Computed values

With DFT (r2SCAN), we obtain for Cu3SbTe4 (I-42m, no. 121) a modulus of elasticity in shear of 21 GPa and a Young's modulus E of 56 GPa.
Calculations on H(i) in Y5InTe4 (Immm, no. 71) with r²SCAN+rVV10 yield a single-atom hydrogen binding energy in the host of 0.19 eV, a ΔV on adding one H atom of 4.3 Å3 and a net spin moment change of the simulation cell after inserting one hydrogen atom of 0.00 μB.
Calculations on the (130) surface plane of KHo2CuSe4 (Cmcm, no. 63) with DFT (r2SCAN) (remark: 4f levels left out) yield a valence band maximum below the vacuum level of 4.52 eV.
Calculations on the (010) surface plane of ordered W0.5Mo0.5O3 (Amm2, no. 38) with DFT (r2SCAN) yield a surface energy of 0.63 J/m2.
With DFT (r2SCAN), we obtain for C15 CaIr2 (Fd-3m, no. 227) a modulus of elasticity in shear of 73 GPa and a Young's modulus E of 193 GPa.
With DFT (r2SCAN), we obtain for Ga3O3N (Ima2, no. 46) a volume per atom of 10.3 Å3/atom.
With DFT (r2SCAN), we obtain for Pd4CuGaP (P4/mmm, no. 123) a volume per atom of 14.4 Å3/atom.
Calculations on Ti3O (P312, no. 149) with DFT (r2SCAN) yield a volume per atom of 13.5 Å3/atom. Experiment gives Ti3O (P-31c) a volume of 13.72 Å³/atom (diffraction).
Calculations on ScFePd6 (P4/mmm) with DFT (r2SCAN) yield a volume per atom of 15.0 Å3/atom.
Calculations on the (0001) surface plane of V4W3Al (R3m, no. 160) with DFT (r2SCAN) yield an adsorption energy of the undissociated H2O molecule with the r²SCAN meta-GGA of -0.87 eV.
With DFT (r2SCAN), we obtain for Cu2AlSe3 (Cc) a ΔHf of -0.58 eV/atom.
With DFT (r2SCAN), we obtain for BaMo3Se3 (P6_3/m, no. 176) a volume per atom of 22.7 Å3/atom.
With r²SCAN+U, we obtain for v(Mn)^0 in cubic caesium manganese fluoride (Mn-rich) a ΔEf of 4.74 eV.
With DFT (r2SCAN), we obtain for the (201) surface plane of Ni3O4 (Cmmm, no. 65) (slab: large) a r²SCAN adsorption energy of H of -1.54 eV, a CH3 adsorption energy (r2SCAN) of -0.30 eV and a r²SCAN adsorption energy difference ΔE_H − ΔE_CH3 of -1.23 eV.
With r²SCANh, we obtain for InGa2N3 (Cmc2_1, no. 36) a volume per atom of 12.5 Å3/atom.
With DFT (r2SCAN), we obtain for Sc2NbNi9 (P6_3/mmc, no. 194) a calculated band gap of 0.00 eV.